AuIn3 (P63/mmc); PET-OMat-S (machine-learned potential) (remark: doubtful); relative energy vs. the C2/m polymorph: 46.46 meV/atom
ordered Si<sub>0.625</sub>Ge<sub>0.375</sub> (No. 215), uniaxial strain ε = -2.25% along [110]; GGA-PBE; lowest zone-centre optic mode frequency (negative when imaginary): 96.70 cm⁻¹
ordered Sn<sub>0.4</sub>Si<sub>0.6</sub> (No. 44), (100) biaxial strain, ε = -0.5%; GGA-PBEsol; lattice parameter along the a axis: 4.134 Å; b-axis length: 20.67 Å; c: 5.870 Å; D<sub>calc</sub>: 4.259 g/cm³; mean nearest-neighbor separation: 2.449 Å; minimum first-shell distance around Si: 2.338 Å
MoSTe (No. 160), +3% (0001) biaxial strain, out-of-plane dimension fixed; PBE0; computed minimum direct energy gap: 2.389 eV
Al<sub>2</sub>NBr (No. 187); r²SCAN+rVV10; heat of formation: -0.62 eV per atom
Zn<sub>2</sub>NiMnTe<sub>4</sub> (No. 25); GGA-PBE (remark: doubtful); lattice parameter along the a axis: 4.317 Å; b-axis length: 8.586 Å; c: 6.105 Å; D<sub>calc</sub>: 5.538 g/cm³; mean nearest-neighbor separation: 2.599 Å; minimum first-shell distance around Zn: 2.661 Å
Al<sub>2</sub>GaInSb<sub>4</sub> (No. 6); GGA-PBE; heat of formation: -0.13 eV per atom
cuprite Cu<sub>2</sub>O, (111) biaxial strain, ε = +2.4%; GW (G₀W₀@LDA); computed band gap: 1.23 eV [experiment: unstrained Cu2O (cuprite, Pn-3m): band gap = 2.0 eV]
PbZrSrBaO<sub>6</sub> (No. 47); rVV10+U; m<sub>e</sub>*: 0.30 m_0
orthorhombic CrYO<sub>3</sub>; GGA-PBE (remark: not the ground state); lattice parameter along the a axis: 5.582 Å; b-axis length: 7.591 Å; c: 5.268 Å; D<sub>calc</sub>: 5.621 g/cm³; mean nearest-neighbor separation: 2.048 Å; minimum first-shell distance around Y: 2.237 Å [experiment: a = 5.522, b = 7.534, c = 5.242 Å (290 K, joint Rietveld refinement of X-ray and neutron powder diffraction, on the paper's own axes), density = 5780 kg/m³]
GeYSbS<sub>4</sub> (No. 119); GGA-PBE (remark: without LO-TO splitting); top zone-centre optical mode: 248 cm⁻¹
cubic TiSrO<sub>3</sub>, (001) biaxial strain, ε = +1.6%; DFT-LDA; atomic volume: 11.8 Å³/atom [experiment: unstrained TiSrO3 (Pm-3m): volume = 11.91 Å³/atom (diffraction)]
ScB<sub>3</sub>N<sub>4</sub> (No. 187); rVV10; D<sub>calc</sub>: 2.427 g/cm³; mean nearest-neighbor separation: 1.663 Å; lattice parameter along the a axis: 2.881 Å; c: 12.70 Å; mean distance d<sub>avg</sub> of the 3 nearest atoms from the Sc site: 1.663 Å
Ga2Al3As5 (I-4m2); r²SCAN+D3(BJ); hole effective mass (harmonic mean over directions): 0.216 m_0
GeTi<sub>3</sub>O<sub>8</sub> (No. 47); GFN1-xTB (tight binding); computed minimum direct energy gap: 1.488 eV
Cd<sub>2</sub>ZnMg<sub>3</sub>S<sub>3</sub>Se<sub>3</sub> (No. 8), uniaxial strain ε = +3% along [010]; r²SCAN; atomic volume: 24.8 Å³/atom